Crystal, Space group, System, Method, Remark, Result, experiment
ordered MoS₀.₅Se₁.₅, "Pmn2₁, #31", "(001) biaxial strain, ε∥ = -2.4%, ε⊥ = 0", GFN1-xTB (tight binding), doubtful: it relaxed to a cell whose proportions differ from the given one's by over 8%, "hole effective mass (harmonic mean over directions) 1.487 m₀; E_strain 11.94 meV atom⁻¹; average in-plane normal stress (+ tensile, − compressive) -4.245 GPa", -
heazlewoodite (Ni₃S₂), -, -, PBEsol, -, mean atomic volume 12.8 Å³ per atom, volume 13.60 Å³/atom (diffraction)